{"formula": "tetragonal CuGaBr4", "sg": "I-4", "case": "neutral vacant Ga site, 30-atom supercell", "xc": "PBEsol", "calculated largest Eg near the Fermi energy [eV]": 1.701, "calculated energy separation between the highest filled and lowest empty states [eV]": 0.000}
{"formula": "rock salt SnTe", "case": "Mg replacing Sn, 1 out of 16", "xc": "r2SCAN0", "calculated largest Eg near the Fermi energy [eV]": 0.869, "calculated energy separation between the highest filled and lowest empty states [eV]": 0.869, "experiment": "undoped SnTe (NaCl type, Fm-3m): band gap = 0.3 eV"}
{"formula": "monoclinic SnGeSeTe", "sg": "Pm", "case": "neutral vacant Te site, 32-atom supercell", "xc": "r2SCAN0+SOC", "calculated largest Eg near the Fermi energy [eV]": 0.670, "calculated energy separation between the highest filled and lowest empty states [eV]": 0.670}
{"formula": "monoclinic ZrS3", "sg": "P2_1/m", "case": "Cu replacing S (site 1 of 3), 1 out of 24", "xc": "rVV10", "remark": "doubtful", "calculated largest Eg near the Fermi energy [eV]": 0.699, "experiment": "undoped ZrS3 (monoclinic, P21/m): optical gap = 2.17 eV (single crystal, optical transmission)"}
{"formula": "monoclinic Cd4Zn2S5Te", "sg": "Cm", "case": "neutral vacant Cd site (site 2 of 4), 24-atom supercell", "xc": "r2SCAN", "remark": "doubtful: the moment doesn't fit the electron count, so bands are partly filled on this k-mesh", "calculated largest Eg near the Fermi energy [eV]": 1.544, "calculated energy separation between the highest filled and lowest empty states [eV]": 0.000}
{"formula": "Cs2LiBiCl6", "sg": "Fm-3m", "xc": "LDA", "calculated largest Eg near the Fermi energy [eV]": 3.411, "calculated energy separation between the highest filled and lowest empty states [eV]": 3.411}
{"formula": "trigonal GaAl7P8", "sg": "P3m1", "case": "neutral vacant P site (site 4 of 8), 64-atom supercell", "xc": "r2SCAN+D3(BJ)", "remark": "doubtful: the moment doesn't fit the electron count, so bands are partly filled on this k-mesh", "calculated largest Eg near the Fermi energy [eV]": 0.516, "calculated energy separation between the highest filled and lowest empty states [eV]": 0.000}
{"formula": "triclinic LiGeSe2", "sg": "P-1", "xc": "HSE06", "calculated largest Eg near the Fermi energy [eV]": 2.034, "calculated energy separation between the highest filled and lowest empty states [eV]": 2.034, "experiment": "band gap = 2.08 eV (UV-visible-NIR diffuse reflectance)"}
{"formula": "mullite-type Bi2Al4O9", "case": "Ge replacing Bi, 1 out of 4", "xc": "DD-PBE0", "calculated largest Eg near the Fermi energy [eV]": 2.767, "calculated energy separation between the highest filled and lowest empty states [eV]": 2.767, "total spin magnetic moment of the cell [μ_B]": 1, "maximum spin magnetic moment on a single atom [μ_B]": 0.179}
{"formula": "monoclinic CaMgF4", "sg": "C2/c", "case": "neutral vacant Mg site, 24-atom supercell", "xc": "HSE06", "calculated largest Eg near the Fermi energy [eV]": 5.801, "calculated energy separation between the highest filled and lowest empty states [eV]": 0.000, "total spin magnetic moment of the cell [μ_B]": 2, "maximum spin magnetic moment on a single atom [μ_B]": 0.557}
{"formula": "cubic Sr2FeTaO6", "sg": "Fm-3m", "case": "P replacing O, 1 out of 24", "xc": "HSE06", "remark": "not the ground state", "calculated largest Eg near the Fermi energy [eV]": 1.088, "calculated energy separation between the highest filled and lowest empty states [eV]": 1.088, "total spin magnetic moment of the cell [μ_B]": 19, "maximum spin magnetic moment on a single atom [μ_B]": 4.163, "experiment": "Sr2FeTaO6 (alloy, Pnma): band gap = 2.08 eV (nanostructure, diffuse reflectance)"}
{"formula": "In4SnO8", "sg": "C2/m", "case": "neutral In vacancy (4-fold site), 26-atom cell", "xc": "optB88-vdW", "calculated largest Eg near the Fermi energy [eV]": 0.471, "calculated energy separation between the highest filled and lowest empty states [eV]": 0.070}
{"formula": "triclinic Bi3Sb3S2Te7", "sg": "P1", "case": "I replacing Te (site 1 of 7), 1 out of 14", "xc": "HSE06+D3(BJ)", "calculated largest Eg near the Fermi energy [eV]": 0.739, "calculated energy separation between the highest filled and lowest empty states [eV]": 0.000}
{"formula": "tetragonal PtS", "sg": "P4_2/m", "case": "Al replacing Pt (site 3 of 3), 1 out of 16", "xc": "HSE06", "calculated largest Eg near the Fermi energy [eV]": 1.124, "calculated energy separation between the highest filled and lowest empty states [eV]": 0.000, "experiment": "undoped PtS (tetragonal, B17, P42/mmc): optical gap = 0.8 eV (polycrystal)"}
{"formula": "orthorhombic Mg2SiO4", "sg": "Cmc2_1", "case": "H replacing O (site 1 of 4), 1 out of 24", "xc": "r2SCAN", "calculated largest Eg near the Fermi energy [eV]": 4.027, "calculated energy separation between the highest filled and lowest empty states [eV]": 1.247, "experiment": "undoped Mg2SiO4 (forsterite, Pnma): band gap = 8.4 eV (single crystal)"}
{"formula": "Cs3SbTe3", "sg": "R3m", "xc": "PBE0", "calculated largest Eg near the Fermi energy [eV]": 2.696, "calculated energy separation between the highest filled and lowest empty states [eV]": 2.696}